Relaxed structures from a DFT study of B on Ga's site in Ga2O3 (R-3c); B relaxed off the site

They can include metastable forms, forms that only their symmetry keeps from distorting, and reference structures, such as a clean host or a free molecule. Many lattices were held, and may come from another functional.

A supercell with the defect (1 B, 31 Ga and 48 O atoms, charge +4), relaxed in r2SCAN:
80
Lattice="-4.9964 -8.6539 0 -9.9927 0 0 -4.9964 -2.8846 -8.9768" pbc="T T T"
Ga -7.57 -4.529 -8.814
Ga -15.016 -8.644 -8.678
Ga -10.078 -8.58 -8.729
Ga -12.515 -4.287 -8.659
O -13.963 -10.129 -7.902
O -16.786 -8.82 -7.865
O -11.8 -8.828 -7.861
O -14.237 -7.056 -7.866
O -9.257 -7.073 -7.865
O -11.513 -5.735 -7.866
O -9.217 -4.46 -7.884
O -6.493 -5.766 -7.84
O -11.763 -2.702 -7.847
O -9.237 -10.002 -7.588
O -14.163 -4.312 -7.611
Ga -9.984 -2.914 -7.05
O -10.236 -10.807 -7.035
Ga -12.468 -7.162 -7.031
Ga -7.527 -7.231 -7.027
B -4.515 -3.539 -6.5
Ga -17.409 -10.107 -6.399
Ga -12.651 -9.944 -6.423
Ga -14.989 -5.92 -6.419
Ga -9.967 -5.77 -6.439
O -10.787 -10.197 -5.736
O -5.55 -4.154 -5.663
O -8.357 -2.892 -5.744
O -15.687 -10.248 -5.6
O -8.228 -8.558 -5.597
O -13.304 -8.456 -5.583
O -15.99 -7.265 -5.597
O -10.963 -7.213 -5.63
O -13.235 -5.918 -5.595
O -8.215 -5.894 -5.624
O -10.711 -4.191 -5.621
O -13.485 -2.974 -5.628
Ga -7.486 -4.309 -4.804
Ga -15.006 -8.664 -4.703
Ga -9.931 -8.551 -4.744
Ga -12.41 -4.402 -4.74
Ga -12.503 -7.226 -4.182
Ga -7.46 -7.191 -4.191
Ga -9.998 -2.878 -4.183
Ga -4.949 -2.935 -3.996
O -11.482 -8.684 -3.428
O -6.713 -5.6 -3.407
O -8.99 -4.295 -3.395
O -11.735 -3.029 -3.377
O -6.733 -2.986 -3.414
O -4.221 -1.31 -3.4
O -6.503 -8.647 -3.323
O -14.231 -7.359 -3.312
O -9.189 -7.341 -3.344
O -11.726 -5.668 -3.345
O -3.981 -4.385 -3.336
O -9.234 -1.323 -3.34
Ga -9.975 -5.753 -2.571
Ga -2.471 -1.455 -2.59
Ga -5.013 -5.801 -2.544
Ga -7.498 -1.413 -2.53
Ga -7.514 -4.266 -1.977
Ga -14.996 -8.654 -1.891
Ga -9.961 -8.675 -1.943
Ga -12.519 -4.381 -1.929
O -8.519 -5.683 -1.161
O -3.314 -2.789 -1.185
O -13.262 -8.761 -1.064
O -8.206 -8.804 -1.067
O -10.683 -7.091 -1.141
O -13.512 -5.823 -1.054
O -10.79 -4.489 -1.118
O -5.785 -4.454 -1.149
O -8.277 -2.711 -1.078
O -5.994 -1.424 -1.146
O -5.798 -7.113 -1.037
O -10.976 -1.438 -1.022
Ga -12.386 -7.214 -0.394
Ga -7.59 -7.109 -0.443
Ga -10.019 -2.947 -0.336
Ga -5.065 -2.878 -0.3

A supercell with the defect (1 B, 63 Ga and 96 O atoms, charge +4), relaxed in r2SCAN:
160
Lattice="9.9927 -5.7693 -4.4884 0 11.5386 -4.4884 9.9927 5.7693 4.4884" pbc="T T T"
O 10.824 4.341 -7.598
O 10.734 7.298 -7.591
O 9.733 6.495 -7.034
B 10.468 5.107 -6.488
Ga 10.008 2.731 -6.43
Ga 12.535 7.204 -6.417
Ga 7.322 7.372 -6.423
O 9.435 4.49 -5.668
O 6.638 5.766 -5.742
O 9.189 7.112 -5.739
O 8.997 1.402 -5.607
O 11.739 2.717 -5.582
O 6.784 2.787 -5.63
O 11.479 5.681 -5.62
O 4.279 7.082 -5.614
O 14.224 7.056 -5.602
O 11.746 8.75 -5.597
O 6.672 8.866 -5.593
O 14.005 10.074 -5.619
Ga 9.998 -0.011 -4.766
Ga 7.503 4.353 -4.779
Ga 14.949 8.624 -4.782
Ga 12.559 4.237 -4.707
Ga 4.942 8.684 -4.748
Ga 10.051 8.764 -4.724
Ga 9.899 -2.82 -4.261
Ga 17.417 9.901 -4.342
Ga 12.492 1.401 -4.177
Ga 7.495 1.458 -4.197
Ga 4.971 5.784 -4.174
Ga 14.995 5.76 -4.189
Ga 2.482 10.125 -4.166
Ga 7.48 10.112 -4.191
Ga 12.527 10.11 -4.18
Ga 10.057 5.731 -3.978
O 8.184 -3.063 -3.371
O 13.163 -3.057 -3.391
O 10.725 -1.335 -3.366
O 8.478 0.007 -3.379
O 13.473 -0.026 -3.358
O 5.762 1.324 -3.386
O 10.753 1.29 -3.353
O 3.255 3.02 -3.353
O 8.287 3.052 -3.411
O 15.972 4.32 -3.387
O 6.004 4.36 -3.392
O 3.25 5.637 -3.363
O 13.241 5.629 -3.372
O 8.273 5.665 -3.433
O 5.766 7.339 -3.388
O 10.778 7.348 -3.399
O 15.751 7.348 -3.378
O 0.763 7.367 -3.376
O 8.495 8.618 -3.443
O 3.467 8.668 -3.354
O 13.494 8.663 -3.356
O 18.499 8.668 -3.36
O 5.743 9.969 -3.358
O 15.785 9.96 -3.386
O 3.205 11.718 -3.355
O 8.26 11.665 -3.38
O 13.268 11.672 -3.357
O 15.758 1.291 -3.344
O 13.251 2.977 -3.339
O 11.012 4.28 -3.328
O 10.78 9.967 -3.344
O 10.989 12.982 -3.338
Ga 7.487 -1.39 -2.552
Ga 5.018 2.902 -2.563
Ga 14.988 2.88 -2.553
Ga 14.997 11.509 -2.55
Ga 12.469 -1.451 -2.541
Ga 9.996 2.849 -2.509
Ga 2.525 7.202 -2.524
Ga 7.491 7.22 -2.539
Ga 12.529 7.215 -2.517
Ga 17.475 7.2 -2.544
Ga 4.99 11.534 -2.545
Ga 10 11.54 -2.538
Ga 5.009 -0.009 -1.969
Ga 17.475 4.366 -1.992
Ga 7.481 12.938 -1.992
Ga 9.995 0 -1.942
Ga 14.969 -0.011 -1.948
Ga 2.492 4.314 -1.94
Ga 7.507 4.323 -1.939
Ga 12.492 4.322 -1.889
Ga 10.007 8.65 -1.911
Ga 15.015 8.65 -1.935
Ga 5.002 8.651 -1.937
Ga 12.503 12.988 -1.925
O 16.461 2.951 -1.156
O 6.697 14.512 -1.183
O 9.007 -1.453 -1.14
O 3.982 -1.408 -1.103
O 11.732 -0.154 -1.109
O 16.76 -0.153 -1.072
O 6.743 -0.117 -1.136
O 4.29 1.579 -1.148
O 9.238 1.574 -1.122
O 14.243 1.566 -1.096
O 1.475 2.841 -1.084
O 6.522 2.897 -1.138
O 11.511 2.875 -1.087
O 4.236 4.182 -1.117
O 9.245 4.208 -1.125
O 14.223 4.204 -1.108
O 19.208 4.191 -1.141
O 1.734 5.882 -1.122
O 6.751 5.897 -1.131
O 11.727 5.908 -1.113
O 16.722 5.918 -1.139
O 4.025 7.202 -1.119
O 9.02 7.198 -1.141
O 14.014 7.221 -1.12
O 6.751 8.516 -1.138
O 11.747 8.522 -1.116
O 4.23 10.218 -1.125
O 9.235 10.214 -1.131
O 14.275 10.24 -1.119
O 6.499 11.53 -1.135
O 11.514 11.545 -1.104
O 9.211 12.82 -1.131
O 11.713 14.583 -1.053
O 1.698 -0.1 -1.044
O 19.18 1.519 -1.019
O 9.017 15.875 -1.012
Ga 2.593 1.445 -0.411
Ga 17.385 1.53 -0.441
Ga 12.491 1.425 -0.28
Ga 7.492 1.451 -0.32
Ga 5.002 5.761 -0.304
Ga 9.996 5.767 -0.27
Ga 14.992 5.78 -0.302
Ga 7.489 10.097 -0.319
Ga 12.51 10.098 -0.296
Ga 9.967 14.349 -0.34
Ga 4.986 2.884 0.289
Ga 10.01 2.88 0.312
Ga 14.947 2.907 0.292
Ga 7.491 7.21 0.285
Ga 12.489 7.215 0.308
Ga 10 11.516 0.292
O 5.963 1.438 1.102
O 16.026 1.398 1.076
O 8.264 2.752 1.126
O 5.738 4.452 1.123
O 15.74 4.456 1.117
O 8.476 5.772 1.149
O 13.463 5.78 1.142
O 8.249 8.769 1.126
O 10.982 10.093 1.131
O 8.257 11.412 1.108
O 13.248 2.753 1.166
O 10.739 4.459 1.172
O 10.74 7.078 1.152
Ga 7.481 4.316 1.868
Ga 9.988 8.664 1.906
Ga 12.491 4.337 1.966
Ga 9.976 5.769 2.569

A supercell with the defect (1 B, 31 Ga and 48 O atoms, charge +4), relaxed in HSE06:
80
Lattice="-4.9859 -8.6358 0 -9.9717 0 0 -4.9859 -2.8786 -8.9693" pbc="T T T"
Ga -7.56 -4.536 -8.813
Ga -14.989 -8.63 -8.663
Ga -10.059 -8.568 -8.712
Ga -12.498 -4.28 -8.641
O -13.94 -10.112 -7.896
O -16.75 -8.802 -7.854
O -11.783 -8.81 -7.858
O -9.237 -7.063 -7.856
O -14.208 -7.048 -7.857
O -11.493 -5.724 -7.859
O -9.195 -4.452 -7.878
O -6.484 -5.757 -7.835
O -11.739 -2.7 -7.838
O -9.226 -9.976 -7.56
O -14.134 -4.305 -7.592
O -10.215 -10.78 -7.001
Ga -7.51 -7.217 -7.021
Ga -12.439 -7.149 -7.027
Ga -9.966 -2.916 -7.047
B -4.508 -3.531 -6.484
Ga -17.374 -10.085 -6.39
Ga -12.641 -9.923 -6.42
Ga -14.951 -5.911 -6.411
Ga -9.942 -5.763 -6.428
O -10.755 -10.186 -5.786
O -8.336 -2.886 -5.739
O -15.658 -10.228 -5.591
O -8.205 -8.539 -5.582
O -13.276 -8.446 -5.573
O -15.949 -7.247 -5.588
O -10.933 -7.205 -5.626
O -13.203 -5.911 -5.587
O -8.197 -5.879 -5.617
O -10.687 -4.19 -5.616
O -5.533 -4.15 -5.65
O -13.455 -2.973 -5.618
Ga -7.474 -4.298 -4.8
Ga -14.975 -8.648 -4.698
Ga -9.901 -8.527 -4.735
Ga -12.379 -4.4 -4.739
Ga -12.478 -7.216 -4.172
Ga -7.44 -7.175 -4.183
Ga -9.979 -2.873 -4.173
Ga -4.935 -2.943 -3.97
O -11.457 -8.668 -3.426
O -6.697 -5.592 -3.399
O -8.974 -4.286 -3.39
O -11.712 -3.023 -3.374
O -6.715 -2.982 -3.411
O -4.215 -1.316 -3.402
O -6.49 -8.633 -3.317
O -14.2 -7.347 -3.303
O -9.165 -7.326 -3.337
O -11.698 -5.661 -3.343
O -3.974 -4.386 -3.324
O -9.212 -1.325 -3.334
Ga -9.954 -5.743 -2.572
Ga -2.467 -1.454 -2.597
Ga -5.005 -5.798 -2.539
Ga -7.48 -1.411 -2.531
Ga -7.5 -4.26 -1.967
Ga -9.943 -8.66 -1.933
Ga -14.966 -8.642 -1.879
Ga -12.497 -4.379 -1.919
O -8.503 -5.675 -1.162
O -3.314 -2.791 -1.185
O -8.191 -8.788 -1.066
O -13.237 -8.746 -1.058
O -10.666 -7.082 -1.137
O -10.773 -4.482 -1.116
O -5.777 -4.448 -1.142
O -8.264 -2.711 -1.074
O -5.981 -1.425 -1.147
O -5.791 -7.104 -1.033
O -13.484 -5.817 -1.046
O -10.955 -1.442 -1.019
Ga -7.579 -7.097 -0.455
Ga -12.363 -7.205 -0.395
Ga -10.002 -2.948 -0.341
Ga -5.063 -2.876 -0.299

A supercell with the defect (1 B, 31 Ga and 48 O atoms, charge +4), relaxed in PBEsol:
80
Lattice="-5.0039 -8.667 0 -10.0078 0 0 -5.0039 -2.889 -8.9679" pbc="T T T"
Ga -7.584 -4.542 -8.801
Ga -15.036 -8.661 -8.656
Ga -10.098 -8.592 -8.719
Ga -12.537 -4.297 -8.638
O -13.978 -10.146 -7.887
O -16.811 -8.84 -7.857
O -14.26 -7.067 -7.855
O -9.274 -7.087 -7.855
O -11.529 -5.747 -7.857
O -9.232 -4.473 -7.872
O -11.816 -8.848 -7.846
O -6.501 -5.778 -7.832
O -11.78 -2.706 -7.839
O -9.261 -10.038 -7.579
O -14.187 -4.323 -7.604
O -10.239 -10.832 -7.039
Ga -12.486 -7.178 -7.029
Ga -7.539 -7.246 -7.029
Ga -9.995 -2.922 -7.049
B -4.527 -3.538 -6.493
Ga -17.427 -10.129 -6.385
Ga -12.662 -9.964 -6.393
Ga -15.01 -5.933 -6.402
Ga -9.983 -5.783 -6.421
O -10.814 -10.221 -5.684
O -5.561 -4.164 -5.656
O -8.376 -2.901 -5.732
O -15.707 -10.27 -5.591
O -8.244 -8.579 -5.6
O -13.326 -8.469 -5.575
O -16.018 -7.28 -5.591
O -10.983 -7.226 -5.621
O -13.254 -5.932 -5.588
O -8.226 -5.91 -5.618
O -10.729 -4.2 -5.614
O -13.505 -2.978 -5.618
Ga -9.95 -8.573 -4.75
Ga -7.497 -4.319 -4.805
Ga -15.03 -8.68 -4.703
Ga -12.431 -4.41 -4.74
Ga -12.523 -7.239 -4.169
Ga -7.475 -7.204 -4.18
Ga -10.011 -2.888 -4.169
Ga -4.963 -2.934 -3.983
O -11.501 -8.701 -3.42
O -6.726 -5.61 -3.404
O -9.002 -4.308 -3.39
O -11.752 -3.039 -3.369
O -6.748 -2.998 -3.404
O -4.227 -1.312 -3.39
O -6.513 -8.662 -3.319
O -14.255 -7.374 -3.305
O -9.206 -7.36 -3.343
O -11.748 -5.677 -3.337
O -3.989 -4.39 -3.333
O -9.252 -1.325 -3.332
Ga -9.991 -5.767 -2.575
Ga -5.022 -5.81 -2.553
Ga -2.472 -1.46 -2.595
Ga -7.513 -1.419 -2.531
Ga -7.528 -4.276 -1.964
Ga -15.021 -8.667 -1.879
Ga -9.974 -8.695 -1.933
Ga -12.539 -4.389 -1.916
O -8.533 -5.696 -1.156
O -3.322 -2.795 -1.182
O -13.283 -8.777 -1.058
O -8.216 -8.821 -1.063
O -10.694 -7.106 -1.14
O -10.805 -4.503 -1.115
O -5.793 -4.465 -1.148
O -8.291 -2.716 -1.074
O -6.008 -1.428 -1.142
O -5.81 -7.124 -1.034
O -13.536 -5.836 -1.05
O -10.994 -1.443 -1.02
Ga -12.4 -7.228 -0.408
Ga -7.604 -7.125 -0.444
Ga -10.037 -2.955 -0.341
Ga -5.077 -2.884 -0.305
